First-principles data

Calculations on FeO₃Zn₂ (Cmc2₁) with r2SCAN+U yield a density of 5.40 g/cm³ and an energy above competing phases of 34 meV/atom.
In experiments on FeTe (P63/mmc), the volume is 17.67 Å³/atom (diffraction). With r2SCAN+U+rVV10, we obtain for FeTe (Cmme) a volume of 27 Å³/atom.
With DFT-PBE, we obtain for Ca₅Ge (I4/mcm) a volume of 35 Å³/atom.
With DFT-r2SCAN, we obtain for Mg4H(BH4)7 (Cm) a volume of 15 Å³/atom.